NbNaSe2 [P63/mmc, #194]
functional: GGA-PBEsol
unit-cell parameter a: 3.517 Å
lattice parameter c: 14.88 Å
crystal density: 5.705 g/cm³
average nearest-neighbour interatomic distance: 2.683 Å
minimum interatomic distance: 2.606 Å
observed: a = 3.476, c = 15.366 Å (diffraction)

In2B3N5 [Imm2, #44]
functional: r²SCAN
unit-cell parameter a: 2.875 Å
unit cell dimension b: 14.23 Å
lattice parameter c: 4.399 Å

bismuth antimonide (11-20) surface [R3m, #160], thickness t = 6.7 Å
functional: HSE06
remark: doubtful: the step to a band edge, which was taken from another method's bands, may not hold here
calculated E_g^dir: 0.587 eV

ordered Hf0.5Zr0.5O2 [Pmn21, #31]
functional: r²SCAN
unit-cell parameter a: 3.233 Å
unit cell dimension b: 9.691 Å
lattice parameter c: 4.842 Å